Benchmark for Ti2In5 (P4/mbm)

### Band gap
| source | value | notes |
|---|---|---|
| lab | 0 eV | metallic, no gap |
| HSEsol | 0.00 eV | calculated |
| PBEsol+DMFT | 0.00 eV | calculated |
| LDA | 0.00 eV | calculated |
| r²SCAN | 0.00 eV | calculated |
| HSE06 | 0.00 eV | calculated |
| PBEsol | 0.00 eV | calculated |
| r²SCAN+rVV10 | 0.00 eV | calculated |
| v2-sregTM | 0.00 eV | calculated |

### Lattice constant a
| source | value | notes |
|---|---|---|
| lab | 10.004 Å | single crystal, X-ray diffraction |
| r²SCAN | 10.03 Å | calculated |
| PBEsol | 9.933 Å | calculated |

### Lattice constant c
| source | value | notes |
|---|---|---|
| lab | 2.998 Å | single crystal, X-ray diffraction |
| r²SCAN | 2.988 Å | calculated |
| PBEsol | 2.966 Å | calculated |